Simulation summary

Compound & Symmetry & Case & measured & Method & Remark & Volume [A^3/atom] \\
\hline
NiNa₂Sr₂O₂Se₂ & I4/mmm & - & - & r²SCAN & doubtful & 19 \\
ordered ScZn₀.₂₅Cd₀.₇₅Sn & Imm2 & - & - & r²SCAN & doubtful: it relaxed to a cell whose proportions differ from the given one's by over 8% & 22 \\
AlGa₂AsSeS₂ & Cm & - & - & r²SCAN & - & 23 \\
Sn₂Rh & Fm3̄m & +1% (001) biaxial strain & unstrained Sn2Rh (I4/mcm): volume 19.37 Å³/atom (diffraction) & PET-MAD-S 1.6 (machine-learned potential) & - & 21 \\
In₄Sc₃Lu & I4/mmm & - & - & r2SCAN+SOC & - & 23 \\
wolframite-type InVO4 & P2/c & -1.5% biaxial strain in the (100) plane & unstrained InVO4 (Cmcm): volume 13.53 Å³/atom (diffraction) & r²SCAN & - & 11 \\
ordered CuInSe₀.₅S₀.₅Te & C2 & - & - & vdW-DF3-opt1 & - & 26 \\
SiS2F5 & C2/m & - & - & LDA & doubtful: it relaxed to a cell whose proportions differ from the given one's by over 8% & 13 \\
AuPdBa₂P₂ & Amm2 & - & - & PET-OMat-S (machine-learned potential) & - & 26 \\
SnHfTe₄ & P1̄ & - & - & r2SCAN+D3(BJ) & - & 33 \\
Cs2NiPdCoS4 & C2/m & - & - & MACE-MPA-0 (machine-learned potential) & doubtful: it relaxed to a cell whose proportions differ from the given one's by over 8% & 27 \\
Ga₅P₂AsBi₂ & C2 & - & - & LDA & - & 24 \\
ordered Sn₀.₂Ge₀.₇Si₀.₁ & Imm2 & - & - & optPBE-vdW & - & 26 \\
Ga₂AgLiTe₄ & I4̄ & under uniaxial strain of +2.4% in the [110] direction & - & vdW-DF3-opt1 & - & 30 \\
Ni₆BSn₂ & Fm3̄m & - & - & r²SCAN & - & 12 \\
Zn₄CuIrSi₂ & P6̄m2 & - & - & GGA-PBEsol & - & 14 \\